Calculations on orthorhombic Al9NbTaTi in Fmm2 with DFT-PBE yield a volume of 16.0 Å^3/atom.

As measured, Ag3Sb (Pmm2) has a volume of 18.69 Å³/atom (diffraction). With DFT-PBEsol, we obtain for orthorhombic Ag3Sb in Pmm2 a volume of 18.9 Å^3/atom.

Calculations on rhombohedral Co6Fe6Mn5Er2 in R-3m with DFT-PBE yield a volume of 12.8 Å^3/atom.

When unstrained AlAs (F-43m) is measured, the volume is 22.67 Å³/atom (diffraction). With GFN1-xTB (tight binding), we obtain for AlAs (aluminum arsenide) (-1.5% strain applied along the [111] axis) a volume of 21.6 Å^3/atom.

Experiment gives CuAu (P4/mmm) a volume of 14.39 Å³/atom (diffraction). Calculations on L10 CuAu in P4/mmm with DFT-PBEsol yield a volume of 14.2 Å^3/atom.

Calculations on monoclinic MnCa3O4 in C2/m (biaxially strained by +0.5% in the (010) plane) with PET-OMat-S+D3(BJ) (machine-learned potential) yield a volume of 13.2 Å^3/atom.

With DFT-r2SCAN, we obtain for trigonal NiMgKO6I in P312 (biaxially strained by +2.4% in the (0001) plane) a volume of 15.7 Å^3/atom.

With DFT (LDA), we obtain for CuCo2BiO4 in C2/m (at 15 GPa) a volume of 10.2 Å^3/atom.